Calculated properties

Task: estimate the PBEsol result for the (100) face of AuNb in Cmme (slab thickness = 3.6 Å).
Answer: work function 4.40 eV

Q: What does PBEsol give for ZnCuLa4 in P4/mmm?
A: The density of states within about 0.2 eV of the Fermi level is 1.047 states/eV per atom.

Q: What does r²SCAN give for Ti2VRuO6 in R3?
A: The lattice constant a is 5.107 Å and the lattice constant c is 13.79 Å.

Q: What does LDA give for Al2CeGe2 in P-3m1?
A: The density of states within about 0.2 eV of the Fermi level is 2.023 states/eV per atom, the spin polarisation near the Fermi level is 68.75 % and the largest spin moment on one atom is 0.692 μB.

Task: estimate the GFN1-xTB (tight binding) result for SiGeC3 in Cm.
Answer: hole mass (harmonic mean over directions) 0.534 m_e and energy of mixing from Si2C3 and Ge2C3 in the Cm structure -46.64 meV/atom

Q: What does SG4 give for the (010) face of ZrSnS3 in Pnma (slab thickness = 3.7 Å)?
A: The electron affinity is 4.07 eV.

Q: What does PBEsol give for the (11-20) face of ordered In0.5Ga0.5P in R-3m (slab thickness = 9.9 Å)?
A: The ionization energy is 4.82 eV.

Task: estimate the GAM result for Pt2Al3 in P-3m1.
Answer: density of states within about 0.4 eV of the Fermi level 0.208 states/eV per atom

Task: estimate the PET-MAD-S 1.6 (machine-learned potential) result for Sn4Ge6SiC in Cm.
Answer: shear modulus (Hill average) 37.26 GPa, Young's modulus (Hill average) 93.31 GPa, highest zone-centre vibration of the computed cell 558.0 cm⁻¹, energy of mixing from Sn2Ge3C and Sn2Ge3Si in the Imm2 structure 4.154 meV/atom, Poisson's ratio (Hill average) 0.252 and longitudinal speed of sound in a polycrystal 4.525 km/s

Task: estimate the r2SCAN+D3(BJ)-ATM result for the (11-20) surface of Ba4SiGe in R-3m (5.5 Å film).
Answer: ionization energy 2.24 eV

Q: What does HSE06 give for the (010) surface of Pd3Te2 in Ibam (5.5 Å film)?
A: The calculated band gap is 0.00 eV.

Q: What does PBEsol give for Al2Ti2Ag3Co in C222 (remark: doubtful: the cell and its end members may not have kept one structure)?
A: The energy of mixing from CoAg3Al4 and CoAg3Ti4 in the C222 structure is -68.44 meV/atom.

Task: estimate the r2SCAN+D3(BJ) result for Nb4TaGe3 in I4/mcm.
Answer: formation energy -0.55 eV per atom

Q: What does r²SCAN give for Cu substituting for Zn (Cu_Zn) in ZnK4Sb2 in R-3m (1 out of 4)?
A: The net spin moment of the cell is 1 μB and the largest spin moment on one atom is 0.116 μB.

Q: What does PET-OMat-S (machine-learned potential) give for Fe2CaC2 in Fddd?
A: The volume is 11.2 Å³ per atom.

Q: What does HSE06 give for a neutral Si-site vacancy (V_Si) (site 4 of 5) in ordered Ge1.5Si2.5C3 in Cm (42-atom simulation cell, with respect to the elemental phases) (remark: doubtful: it includes the strain energy of another functional's geometry)?
A: The formation energy is 0.50 eV.

Task: estimate the optB88-vdW result for the (100) face of AgW6 in C2/m (slab thickness = 9.4 Å).
Answer: work function 3.78 eV

Q: What does EV93 give for Pb substituting for Ga (Pb_Ga) (site 2 of 4) in Ga4In2P5As in P3m1 (25% Pb doping) (remark: doubtful: the moment doesn't fit the electron count, so bands are partly filled on this k-mesh)?
A: The net spin moment of the cell is 0.715 μB and the largest spin moment on one atom is 0.144 μB.

Q: What does HSEsol give for a (010) film of Ca2MnO4 (about 14 Å thick (on the ordered crystal's own axes), with Mg for the outermost Ca)?
A: The electron affinity is 4.71 eV.

Task: estimate the rev-vdW-DF2 result for Sb substituting for Ge in Mg4Ir2GeSi in P-6m2 (1 in 4).
Answer: density of states within about 0.4 eV of the Fermi level 0.213 states/eV per atom

Task: estimate the PET-MAD-S 1.6 (machine-learned potential) result for HgPb2F6 in Immm.
Answer: formation energy -2.27 eV per atom

Q: What does HSE06 give for BaAuAgGe2 in I-4m2?
A: The calculated band gap is 0.00 eV.

Task: estimate the PBEsol+D3(BJ) result for the (100) face of ordered Ga0.2Al0.8N in I-4 (slab thickness = 10.4 Å) (remark: doubtful: it includes the strain energy of another functional's geometry).
Answer: surface energy 4.73 J/m²

Task: estimate the r²SCAN result for Ir5VNb2 in Amm2.
Answer: bulk modulus 298 GPa

Task: estimate the HSE06 result for the (100) face of Al3PtTi2 in Cmmm (slab thickness = 9.5 Å).
Answer: calculated band gap 0.00 eV

Q: What does PBEsol give for a neutral B interstitial in VW4O12 in I4/mmm (34-atom cell)?
A: The density of states within about 0.4 eV of the Fermi level is 0.348 states/eV per atom, the spin polarisation near the Fermi level is 32.29 %, the net spin moment of the cell is 5.079 μB and the largest spin moment on one atom is 2.047 μB.

Task: estimate the PBEsol result for the (100) surface of VRh2Ga in I4/mmm (3.9 Å film).
Answer: surface energy 2.34 J/m²

Task: estimate the r²SCAN result for RuB2 in Pmmn.
Answer: lattice constant a 2.871 Å, lattice constant b 4.646 Å and lattice constant c 4.039 Å
Experiment gives it a = 2.865, b = 4.645, c = 4.045 Å (diffraction, on the paper's own axes).

Q: What does PBEsol give for the (10-10) face of FeBa3Sb2O6 in P-3m1 (slab thickness = 15.0 Å) (remark: not the ground state)?
A: The surface energy is 0.56 J/m².

Q: What does HSE06+D3(BJ) give for SrBi2O4 in C2/m?
A: The calculated widest gap near the Fermi level is 3.970 eV and the calculated gap between filled and empty levels is 3.970 eV.

Task: estimate the SevenNet-0 (machine-learned potential) result for a neutral H-site vacancy (V_H) (site 2 of 5) in InNH5OF4 in P-1 (24-atom simulation cell, with respect to the elemental phases).
Answer: formation energy 3.40 eV

Q: What does r²SCAN give for the (110) face of Al2NiIr2Ru3 in P4/mmm (slab thickness = 5.8 Å)?
A: The mean distance to the nearest neighbour is 2.518 Å, the distance between the film's outermost nuclei is 4.186 Å and the shortest distance between two atoms is 2.407 Å.